DFT results

formula	space group	case	theory	remark	result	measured
ferroelectric NaNO₂	-	+0.8% strain applied along the [001] axis	PBEsol	-	lowest optical-branch frequency at the BZ center (negative for an imaginary mode) 128.6 cm-1; one-third of the trace of the high-frequency dielectric tensor 2.276; static refractive index n(0) averaged over directions 1.509	unstrained NaNO2 (Imm2): refractive index 1.405 (single crystal, at 1014 nm, middle principal value)
PbGe3S2Se2	Imm2	-	rev-vdW-DF2	-	mean atomic volume 23.5 Å³/atom	-
tetragonal Ti₂PbSrO₆	#99	-	PBEsol	doubtful: the cell is unstable against strain in DFT	stiffness matrix element C11 313.5 GPa; stiffness matrix element C12 98.52 GPa; stiffness matrix element C13 87.95 GPa; stiffness matrix element C33 133.1 GPa; stiffness matrix element C44 -141.1 GPa	-
Li2NbOsO6	R-3	-	PBE	-	density of states N(E) averaged over approximately EF ± 0.2 eV 0.381 states/eV per atom; degree of spin polarisation around EF 47.96 %; maximum spin magnetic moment on a single atom 1.546 μB	-
KNaBr3	R-3c	-	PET-OMat-S (machine-learned potential)	-	mean atomic volume 33.5 Å³/atom	-
orthorhombic ordered Mg₀.₇₅Zn₀.₂₅O	#65	-2.4% strain applied along the [010] axis	LAK	-	effective mass of electrons 0.33 m₀	-
orthorhombic ordered Hf₀.₂₅Zr₀.₇₅O₂	#38	(001) in-plane biaxial strain of -1.5%	HSE06@PBE	-	computed VBM–CBM gap 6.24 eV	-
tetragonal SnInAg₂	#123	(001) in-plane biaxial strain of +2%	PET-MAD-S 1.6 (machine-learned potential)	-	mean atomic volume 21.3 Å³/atom	-
Pb2Zn2SSe3	Pm	-	PBE	doubtful	mean atomic volume 25.6 Å³/atom	-
CoAgAl2	P4/mmm	-3% biaxial strain in the (001) plane, other dimensions held	r2SCAN	-	density of states N(E) averaged over approximately EF ± 0.2 eV 0.242 states/eV per atom; mean magnitude of the group velocity on the Fermi surface 7.992 10⁵ m/s; degree of spin polarisation around EF 28.82 %; maximum spin magnetic moment on a single atom 0.601 μB	-
cubic Ir₂Th	#227	-	AM05	-	mean atomic volume 18.3 Å³/atom	volume 18.60 Å³/atom (diffraction)
trigonal MgGeNP	#156	+2% strain applied along the [112̄0] axis	optB88-vdW	-	effective mass of electrons 0.31 m₀	-
In2GaP3	I-4m2	-	HSE06+D3(BJ)	-	computed VBM–CBM gap 1.48 eV	-
monoclinic B₄Al₄N₅P₃	#6	-	PBE	-	mean atomic volume 10.1 Å³/atom	-
6H-ZnSe	P63mc	+1.5% uniaxial strain along [1-100]	RPBE	-	computed VBM–CBM gap 1.48 eV	unstrained ZnSe (zincblende, F-43m): band gap 2.67 eV
VZrCN	P4/mmm	-	PBE	doubtful	heat of formation -0.87 eV atom⁻¹	-
tetragonal W₂LaLiO₈	#82	(001) in-plane biaxial strain of -3%	PET-OMAD-S (machine-learned potential)	-	strain-induced change in total energy 10.45 meV per atom; mean biaxial stress (tension positive) -4.646 GPa	-
trigonal Nb₂Zr₄C₃N₃	#164	P3̄m1 ordering, 17% unlike pairs	revPBE	doubtful: it includes the strain energy of another functional's geometry	relative energy vs. the P3̄m1 ordering with 33% heteroatomic pairs 8.074 meV per atom	-
tetragonal HgPbSSe	#123	-	PET-OMat-S (machine-learned potential)	-	lowest optical-branch frequency at the BZ center (negative for an imaginary mode) -57.51 cm-1	-
monoclinic Bi₃SbTe₆	#6	-1.2% strain applied along the [100] axis	r2SCAN+D3(BJ)	-	mean atomic volume 34.3 Å³/atom	-
orthorhombic CsGeClI₂	#47	-	PET-OMAD-S (machine-learned potential)	-	heat of formation -1.07 eV atom⁻¹	-
rhombohedral CuNi₂Co	#160	-	PBEsol	-	density of states N(E) averaged over approximately EF ± 0.2 eV 1.087 states/eV per atom; mean magnitude of the group velocity on the Fermi surface 2.830 10⁵ m/s; degree of spin polarisation around EF -66.62 %; maximum spin magnetic moment on a single atom 1.642 μB	-
trigonal AlInCO	#156	(0001) in-plane biaxial strain of +1.2%	PBE+D3	-	computed VBM–CBM gap 0.00 eV	-
tetragonal ordered AlP₀.₇₅As₀.₂₅	#121	(001) in-plane biaxial strain of -1%	rSCAN	-	directionally averaged hole effective mass (harmonic mean) 0.347 m₀; strain-induced change in total energy 1.879 meV per atom; mean biaxial stress (tension positive) -1.391 GPa	-
rhombohedral VBiLi₂O₆	#146	fixed Li₂BiNbO₆ cell	PBE0	-	computed VBM–CBM gap 2.90 eV	-
rhombohedral AlB₃N₂As₂	#160	-	MACE-MPA-0 (machine-learned potential)	-	heat of formation -0.23 eV atom⁻¹	-
wurtzite BN	-	-	WC	-	computed VBM–CBM gap 5.05 eV	BN (hexagonal, P63/mmc): band gap 6.5 eV (approximate value)
monoclinic ordered Cd₀.₂₅Zn₀.₇₅O	#8	-	r2SCAN	-	effective mass of electrons 0.14 m₀	-
monoclinic SnGeSb₂Te₅	#8	-1% strain applied along the [001] axis	PET-OMat-S (machine-learned potential)	-	mean atomic volume 33.4 Å³/atom	-
Hf4Zr2CN5	Cm	-	MACE-MPA-0 (machine-learned potential)	without LO-TO splitting	highest Γ-point phonon frequency 526 cm-1	-
tetragonal VPbO₂S	#123	P = 6 GPa	PBE	-	mean atomic volume 14.3 Å³/atom	-
LaNbC2	R-3m	on the lattice of YNbC2	r2SCAN	-	computed VBM–CBM gap 0.00 eV	-